DFT results

[GGA-PBEsol] ordered Mg2HfSi0.5Ge0.5N4 [P1]: average volume per atom = 12.6 A^3/atom
[PET-MAD-S 1.6 (machine-learned potential)] ordered Hf0.125Ti0.875Si [Pmmm], +0.8% axial strain in the [010] direction: average volume per atom = 14.9 A^3/atom
[r2SCAN+D3(BJ)] TaMo3S5Se3 [P3m1], (0001) biaxial strain, ε = +1%: average volume per atom = 19.5 A^3/atom
[GGA-PBE] ordered Zn0.25Cd0.75O [P-43m], (001) biaxial strain, ε = +1%: average volume per atom = 15.6 A^3/atom
[GFN1-xTB (tight binding)] GaAlAs2 [P3m1], +1.2% biaxial strain in the (0001) plane: average volume per atom = 23.2 A^3/atom
[r²SCAN] AuCu3Sn4 [C2/m]: average volume per atom = 19.7 A^3/atom
[GFN1-xTB (tight binding)] In2Ga3AsN6 [P3m1]: average volume per atom = 14.8 A^3/atom
[GGA-PBE] normal spinel Mg2TiO4, external pressure of 10 GPa: average volume per atom = 10.2 A^3/atom
[GGA-PBEsol] ordered Mg0.5Cd1.5CuO3 [P3m1], (0001) biaxial strain, ε = -0.8%: average volume per atom = 13.3 A^3/atom
[GGA-PBE] simple cubic Ge: average volume per atom = 19.9 A^3/atom [experiment: Ge (Fd-3m): volume = 22.64 Å³/atom (298 K, diffraction)]
[EAM (force field)] PdAu3 [C2/m], (100) biaxial strain, ε = +2.4%: average volume per atom = 16.7 A^3/atom
[PET-MAD-S 1.6 (machine-learned potential)] Co8Ge5Si3 [R3]: average volume per atom = 11.4 A^3/atom
[PET-MAD-S 1.6 (machine-learned potential)] ordered Al2.5In0.5N2As [Cm]: average volume per atom = 14.6 A^3/atom
[PET-OMat-S (machine-learned potential)] ordered In0.2Al0.8As0.6Sb0.4 [R3m]: average volume per atom = 27.3 A^3/atom
[Stillinger-Weber (force field)] HgS [P6_3mc]: average volume per atom = 25.1 A^3/atom [experiment: HgS (F-43m): volume = 25.05 Å³/atom (diffraction)]
[SevenNet-l3i5 (machine-learned potential)] Ta2TiCo9 [P-3m1]: average volume per atom = 12.0 A^3/atom
[r2SCAN+D3(BJ)] LaBiAl2O6 [I-42m]: average volume per atom = 10.7 A^3/atom
[PBE+D3(BJ)] MoSSe [P-6m2]: average volume per atom = 18.4 A^3/atom
[GGA-PBE] Hf5NbN6 [C2/m], (001) biaxial strain, ε = +0.75%: average volume per atom = 11.6 A^3/atom
[GGA-PBEsol] Y2AlSi2 [Immm], +0.75% biaxial strain in the (001) plane: average volume per atom = 20.1 A^3/atom [experiment: unstrained Y2AlSi2 (Immm): volume = 20.17 Å³/atom (diffraction)]
[GGA-PBEsol] BaPbZrSnO6 [P4mm], external pressure of 5 GPa: average volume per atom = 13.7 A^3/atom
[SevenNet-0 (machine-learned potential)] Mg2TiSiO6 [R3]: average volume per atom = 9.8 A^3/atom
[PET-OMat-S (machine-learned potential)] NaTl-type LiAl: average volume per atom = 15.9 A^3/atom
[GGA-PBEsol] IrPtNi2Si4 [Pm]: average volume per atom = 13.3 A^3/atom